Simulation summary

* Ir3Mo8Nb4Rh in Cm: PET-MAD-S 1.6 (machine-learned potential) average volume per atom 15.9 Å³/atom
* 4H-SnS2 in P63mc: HSE06+D3(BJ) theoretical width of the largest electronic gap close to EF 2.026 eV, theoretical HOMO-LUMO gap 2.026 eV [experimental value: band gap = 2.22 eV (4-layer polytype, optical absorption)]